When titanium niobium gallium hydride (Ti2NbGaH) (P4/mmm, No. 123) is calculated with DFT-r2SCAN, the net magnetic moment μ is 0.07 μ_B/atom.
We ran r²SCAN+rVV10 on CsGa2Al2Sb3Te2 (P-4m2, No. 115) and found that its E_form is -0.50 eV per atom.
We ran DFT-r2SCAN on LaPt2B2C (I4/mmm, No. 139) and found that its K0 is 201 GPa.
We ran DFT-r2SCAN on cesium niobium oxide (CsNb2O6) (Fd-3m, No. 227) and found that its maximum atomic magnetic moment μ_max is 0.18 μB, its magnetization is 0.08 T, its Fermi-level spin polarization magnitude is 100 % and its FM stabilisation energy against the most favourable competing order is 9 meV per magnetic atom.
We ran DFT-r2SCAN on Mo4Al3Ge5 (Pm) and found that its shear modulus μ is 94 GPa and its E-modulus is 237 GPa.
We ran r²SCAN+rVV10 on SiS2 (Fdd2, No. 43) and found that its average volume per atom is 23.6 A^3/atom. In experiments on SiS2 (I-42d), the volume is 21.34 Å³/atom (diffraction).
We ran DFT-r2SCAN on a (10-1) slab of Ca2Mg(CO3)3 (Cc, No. 9) and found that its surface energy σ is 0.79 J m⁻².
We ran DFT-r2SCAN on scandium magnesium nitride (ScMg7N2) (P-3m1, No. 164) (spin-orbit: if heavy) and found that its minimum over directions of the phonon-limited resistivity ρ at 300 K (r2SCAN, with SOC correction if any) is 8.83 μΩ·cm, its resistivity anisotropy ρ_max/ρ_min (r2SCAN, with any spin-orbit correction) is 82.36, its phonon-limited resistivity at 77 K from the Ziman formula (r2SCAN, including any spin-orbit correction) is 1.53 μΩ·cm, its temperature coefficient of the phonon-limited resistivity at 300 K (r2SCAN, with any spin-orbit correction) is 0.387 % per K, its r2SCAN Drude scattering time τ of electrons at 300 K, including any SOC correction is 22.1 fs and its unscreened plasma frequency (r2SCAN, spin-orbit corrected where applicable) is 4.10 eV.
When zinc zirconium titanium nitride (Zn3Zr2TiN6) (P31m, No. 157) is calculated with DFT-r2SCAN, the net magnetic moment μ is 0.00 μ_B/atom.
When GaTeBr (Pnnm, No. 58) (carriers: electrons, per-atom: 0.05) is calculated with DFT-r2SCAN (remark: the doped crystal may be unstable), the r2SCAN superconducting transition temperature at a doping of 0.05 electrons per atom is 18.1 K, the r2SCAN superconducting transition temperature from anisotropic theory with 0.05 added electrons per atom is 18.3 K, the e-ph coupling parameter for 0.05 excess electrons per atom using the r²SCAN functional is 3.49 and the logarithmic average phonon frequency ω_log at a doping of 0.05 electrons per atom in r2SCAN is 5.5 meV.
We ran Boltzmann equation in r²SCAN on calcium chromium rhenium oxide (Ca2CrRe2O12) (C2/c, No. 15) (temperature: 300) and found that its average lattice thermal conductivity at 300 K from the Boltzmann transport equation with r2SCAN is 1.08 W m-1 K-1, its smallest eigenvalue of the κL tensor at 300 K (r2SCAN-BTE) is 1.03 W m-1 K-1, its highest-to-lowest directional ratio of lattice thermal conductivity κl at 300 K obtained by solving the BTE with r2SCAN force constants is 1.12, its average frequency-normalised phonon broadening at 300 K at the r2SCAN level is 3.9 % and its wave-like tunneling fraction of the lattice thermal conductivity at 300 K from the Boltzmann transport equation with r2SCAN is 34.07 %.
We ran r²SCAN+U on a (001) slab of orthorhombic perovskite NaMnF3 and found that its surface energy σ is 0.59 J m⁻².